| crystal | space group | case | theory | remark | result | experiment |
|---|---|---|---|---|---|---|
| Sb4S3SeTe2 | - | sheet | PW91 | doubtful | conduction band minimum below the vacuum level 4.54 eV | - |
| rock-salt PbTe | Fm-3m | -2% uniaxial strain along [001] | DFT-PBE | without LO-TO splitting | top zone-centre optical mode 53 1/cm | unstrained PbTe (Fm-3m): highest zone-centre phonon 31.7 cm⁻¹ (a transverse optical mode, at 300 K) |
| MnS | Fm-3m, #225 | at a pressure of 2 GPa | DFT-PBEsol | - | average volume per atom 14.7 Å³ per atom | MnS (F-43m) at ambient pressure: volume 21.95 Å³/atom (diffraction) |
| Cu2NbN2Br | P-6m2 | +3% biaxial strain in the (10-10) plane | DFT (LDA) | - | unit-cell parameter c 9.411 Å; density 6.981 g/cm3; mean distance to the closest neighbouring atom 2.111 Å; shortest Br–neighbor distance in the first coordination shell 2.463 Å; d_max from Br to its first coordination shell 2.463 Å; relative change in the (10-10) interplanar spacing -1.988 % | - |
| Zr2Ag | I4/mmm, #139 | - | DFT-PBEsol | - | ΔHf -0.13 eV per atom | - |
| B1 ZnO | - | - | PBE+D2 | doubtful: it includes the strain energy of another functional's geometry | ΔHf -1.36 eV per atom | ZnO (hexagonal, P63mc): formation enthalpy -83.36 kcal/mol (298 K) |
| ordered In0.5Ga0.5P0.75Sb0.25 | P3m1, #156 | - | r2SCAN+rVV10 | doubtful | average DOS within approximately ±0.2 eV of the Fermi level 0.100 states/eV per atom | - |
| R8 Si | R-3 | - | DFT-PBE | - | lattice parameter a 9.454 Å; unit-cell parameter c 5.669 Å; density 2.551 g/cm3; mean distance to the closest neighbouring atom 2.370 Å; minimum pair distance r_min around Si sites 2.366 Å | Si (diamond cubic, Fd-3m): density 2329 kg/m³ (298 K) |
| ordered Ge0.6Si0.4 | R3m, #160 | (0001) biaxial strain, ε = -1.6% | GFN1-xTB (tight binding) | - | average volume per atom 22.8 Å³ per atom | - |
| SnO | - | two-dimensional (2D) nanosheet, uniaxial ΔL/L0 = +2% along the in-plane direction orthogonal to a shortest lattice vector | HSE06@PBE | - | IP 6.01 eV | - |
| La2SSe2 | P-6m2, #187 | (10-10) plane strained biaxially by +2.4%, remaining dimensions unchanged | DFT-PBE | - | strain energy 11.97 meV per atom; direction-averaged in-plane stress σip (positive for tension) 2.216 GPa | - |
| ordered AlP0.5Sb0.5 | R3m, #160 | - | WC | - | harmonic average of the effective mass of holes over crystal directions 0.215 mₑ | - |
| RuMn3O8 | Pm, #6 | - | DFT-PBE | not the ground state; doubtful | ΔHf -1.50 eV per atom | - |
| Mn6Cd2CN | P4/mmm | - | DFT-r2SCAN | - | average DOS within approximately ±0.2 eV of the Fermi level 0.363 states/eV per atom; spin polarization near EF -31.81 %; maximum spin magnetic moment on a single atom 3.576 μ_B | - |
| Na2MgSe2 | Ibam, #72 | +1.2% strain applied along the [001] axis | DFT-PBEsol | - | average volume per atom 25.2 Å³ per atom | - |
| ordered SrZr0.5Ti0.5O3 | I4/m, #87 | (110) biaxial strain, ε = +1.5% | DFT-PBE | - | strain energy 6.003 meV per atom; direction-averaged in-plane stress σip (positive for tension) 4.845 GPa | - |
| TiNbRu4 | F-43m, #216 | - | MACE-MPA-0 (machine-learned potential) | - | average volume per atom 15.5 Å³ per atom | - |
| SnSiO4 | C2/m | - | SevenNet-0 (machine-learned potential) | - | ΔHf -2.05 eV per atom | - |
| ordered InP0.5As0.5 | P-4m2, #115 | - | HSEsol | - | theoretical minimum direct band gap 0.538 eV | - |
| Li2TeO3 | C2/c | - | PBE+D3(BJ) | - | average volume per atom 12.9 Å³ per atom | Li2TeO3 (C2/m): volume 27.53 Å³/atom (diffraction) |
| Cs3La3Si2Br4 | Cc, #9 | at the lattice parameters of Cs3La3Si2I4 | HSE06@PBE | - | theoretical minimum direct band gap 1.128 eV | - |
| tetragonal BaTiO3 | P4mm, #99 | -1% strain applied along the [001] axis | rigid-ion Morse (force field) | doubtful; without LO-TO splitting | top zone-centre optical mode 651 1/cm | unstrained BaTiO3 (tetragonal perovskite, P4mm): highest zone-centre phonon 520 cm⁻¹ (powder, 300 K, Raman spectroscopy) |
| CsCuVF6 | C2/c | - | PBE+U | - | lattice parameter a 10.31 Å; unit-cell parameter b 10.77 Å; unit-cell parameter c 7.242 Å; conventional unit cell angle β 131.8 deg | - |
| TaNb | Pm-3m | - | DFT-PBE | - | average DOS within approximately ±0.2 eV of the Fermi level 1.470 states/eV per atom; average Fermi velocity 5.470 10⁵ m/s; VRH shear modulus G 50.44 GPa; Young's modulus (Voigt–Reuss–Hill average) 138.6 GPa; elastic constant C11 256.3 GPa; elastic constant C12 146.0 GPa | - |
| LiMoN2 | R3m, #160 | (10-10) biaxial strain, ε = -1% | DFT-PBE | - | lattice parameter a 2.904 Å; unit-cell parameter c 15.85 Å; density 5.675 g/cm3; mean distance to the closest neighbouring atom 2.082 Å; shortest N–neighbor distance in the first coordination shell 2.066 Å; d_max from N to its first coordination shell 2.449 Å | unstrained LiMoN2 (R3m): a = 2.867, c = 15.801 Å (powder, neutron diffraction) |
| ZrWN | P3m1, #156 | - | DFT-PBE | - | average volume per atom 14.1 Å³ per atom | - |
| 3R-CuCrO2 | - | at a pressure of 6 GPa | DFT-PBE | - | magnetic moment per atom 0.28 Bohr magnetons per atom | - |
| MgZnO2 | R3m | +2.4% biaxial strain in the (0001) plane, other dimensions held | r2SCAN+D3(BJ)-ATM | without LO-TO splitting | top zone-centre optical mode 533 1/cm | - |
| CSi7 | Amm2, #38 | - | GFN1-xTB (tight binding) | - | average volume per atom 19.1 Å³ per atom | - |
| MgCdZnTe3 | P3m1, #156 | - | SevenNet-l3i5 (machine-learned potential) | without LO-TO splitting | top zone-centre optical mode 243 1/cm | - |
| ordered Hf0.25Ti0.75O2 | Pmmm, #47 | - | DFT-PBEsol | - | ΔHf -3.23 eV per atom | - |
| PbMg3Se2Te2 | R3m, #160 | - | DFT-PBE | - | ΔHf -0.85 eV per atom | - |